First-principles data

| crystal | space group | system | theory | remark | result | experiment |
|---|---|---|---|---|---|---|
| RuV₃O₈ | Cmmm, No. 65 | - | DFT-PBE | doubtful | net spin moment 0.07 μB per atom | - |
| ordered Zr₀.₅Ti₀.₅Se₂ | P-4m2, No. 115 | under an applied pressure of 3 GPa | RPBE | doubtful | density of states N(E) averaged over approximately EF ± 0.2 eV 0.098 states/eV per atom | - |
| CaAl2 | I4/mmm | on the lattice of CaCd2 | PET-OMat-S (machine-learned potential) | doubtful: it relaxed to a cell whose proportions differ from the given one's by over 8%; without LO-TO splitting | top zone-centre optical mode 193 cm⁻¹ | - |
| wurtzite InN | - | -3.6% biaxial strain parallel to (11-20) | GFN1-xTB (tight binding) | - | volume 16.7 Å^3/atom | unstrained InN (P63mc): volume 15.39 Å³/atom (diffraction) |
| ordered FeSn₀.₂₅Si₀.₇₅ | R3, No. 146 | - | PET-OMat-S (machine-learned potential) | without LO-TO splitting | top zone-centre optical mode 412 cm⁻¹ | - |
| PbGeSi4 | Imm2 | - | PET-MAD-S 1.6 (machine-learned potential) | - | ΔEf 0.21 eV per atom | - |
| Cd2ZnSe3 | I4/mmm | - | rev-vdW-DF2 | doubtful | density of states N(E) averaged over approximately EF ± 0.2 eV 0.236 states/eV per atom | - |
| TiPt₂NiSi₄ | Pm, No. 6 | +0.8% biaxial strain parallel to (010) | DFT-r2SCAN | - | density of states N(E) averaged over approximately EF ± 0.2 eV 0.538 states/eV per atom | - |
| vacancy-ordered double perovskite Rb2HfCl6 | Fm-3m | on the lattice of Rb2TiCl6 | DFT-PBEsol | - | mean distance to the closest neighbouring atom 2.670 Å; average of the 6 shortest interatomic distances from the Hf site 2.435 Å | - |
| Pb₃S₂Se | P-3m1, No. 164 | - | LAK | doubtful | me* 0.19 m_0 | - |
| Ti₃Cu₂Al₂ | I4mm, No. 107 | - | EAM (force field) | - | lowest optical phonon frequency at Γ (imaginary shown as negative) 65.82 cm⁻¹ | - |
| NaLaVO4 | I4mm | spins ferromagnetic | DFT-PBE | - | volume 12.6 Å^3/atom | - |
| ScCoSi | Pnma | -1.5% uniaxial strain along [100] | DFT-PBEsol | - | distance from Sc to its farthest first-shell neighbor 3.301 Å; ⟨ε⊥⟩ 0.457 % | - |
| GeSi₂O₆ | C222, No. 21 | lattice parameters set to SnSi₂O₆ values | GLLB-SC | doubtful | hole conductivity effective mass (directional harmonic mean) 4.090 m_0 | - |
| tetragonal PbTiO₃ | - | -0.8% uniaxial deformation along [001] | DFT-PBE | - | ⟨ε⊥⟩ 0.151 % | - |
| trigonal Se | P3₂21, No. 154 | -2% biaxial strain parallel to (0001) | PBE+D3(BJ) | - | strain perpendicular to the (0001) plane 1.161 % | - |
| Sr₂HfNbO₆ | P4/mmm, No. 123 | - | DFT-PBEsol | - | density of states N(E) averaged over approximately EF ± 0.2 eV 0.238 states/eV per atom | - |
| thenardite-type Ag₂SO₄ | - | -1% biaxial strain parallel to (100) | PET-OMAD-S+D3(BJ) (machine-learned potential) | - | energy difference ΔE with respect to the unstrained lattice 0.706 meV per atom; average in-plane stress (σxx + σyy)/2 (tensile > 0) -0.928 GPa | - |
| InAlSbAs | Pmm2 | - | DFT-PBE | doubtful: the gap is so narrow that the bands may be crossed or inverted | calculated direct band gap 0.039 eV | - |
| CoCr₂O₄ | F-43m, No. 216 | -2.25% biaxial strain parallel to (111) | rigid-ion Morse (force field) | - | volume 10.2 Å^3/atom | unstrained CoCr2O4 (Fd-3m): volume 10.34 Å³/atom (diffraction) |
| ReSSe | P6₃mc, No. 186 | under an applied pressure of 4 GPa | PBE+D3(BJ) | - | unit-cell parameter a 3.078 Å; c 12.22 Å; ρ 9.848 g/cm³; mean distance to the closest neighbouring atom 2.428 Å; minimum first-shell coordination distance d_min of Se 2.563 Å; distance from Se to its farthest first-shell neighbor 2.563 Å | - |
| Ruddlesden-Popper Sr2TiO4 | I4/mmm | at 5 GPa | rigid-ion Morse (force field) | without LO-TO splitting | top zone-centre optical mode 738 cm⁻¹ | Sr2TiO4 (I4/mmm) at ambient pressure: highest zone-centre phonon 578 cm⁻¹ (powder, Raman) |
| Ca₂NiB₆O₁₂ | R-3, No. 148 | - | DFT-r2SCAN | - | net spin moment 0.10 μB per atom | - |
| NbAg | Pm-3m, No. 221 | - | PET-OMAD-S (machine-learned potential) | - | ΔEf 0.53 eV per atom | - |
| Hf4NbN5 | I4/mmm | - | optB88-vdW | doubtful | density of states N(E) averaged over approximately EF ± 0.2 eV 0.332 states/eV per atom | - |
| YScInN₃ | P3m1, No. 156 | (10-10) in-plane biaxial strain of +1.6%, no out-of-plane cell relaxation | PET-OMat-S (machine-learned potential) | - | energy difference ΔE with respect to the unstrained lattice 7.913 meV per atom; average in-plane stress (σxx + σyy)/2 (tensile > 0) 5.900 GPa | - |
| CdCu₃O₄ | Pm, No. 6 | under an applied pressure of 5 GPa | DFT-PBEsol | - | unit-cell parameter a 5.122 Å; unit-cell edge length b 3.295 Å; c 5.448 Å; ρ 6.706 g/cm³; mean distance to the closest neighbouring atom 1.918 Å; minimum first-shell coordination distance d_min of O 1.842 Å | - |
| ordered GeS₀.₂₅Se₀.₇₅ | Pm, No. 6 | +0.5% uniaxial deformation along [001] | GLLB-SC | doubtful | hole conductivity effective mass (directional harmonic mean) 0.618 m_0 | - |
| ReSTe | R3m, No. 160 | - | optB88-vdW | - | ΔEf -0.04 eV per atom | - |
| SrAl2Si2 | P-3m1 | - | DFT-PBE | - | unit-cell parameter a 4.207 Å; c 7.437 Å; ρ 2.881 g/cm³; mean distance to the closest neighbouring atom 2.665 Å | a = 4.19, c = 7.429 Å (trigonal CaAl2Si2-type, powder XRD) |
| HP3-SiS₂ | - | - | optB88-vdW | - | volume 21.8 Å^3/atom | volume 21.34 Å³/atom (diffraction) |
| ordered In₀.₅Ga₀.₅Sb | P3m1, No. 156 | [1-100] axis strained by +2%, remaining dimensions unchanged | DFT-PBE | - | mean distance to the closest neighbouring atom 2.758 Å; minimum first-shell coordination distance d_min of In 2.837 Å; distance from In to its farthest first-shell neighbor 2.885 Å | - |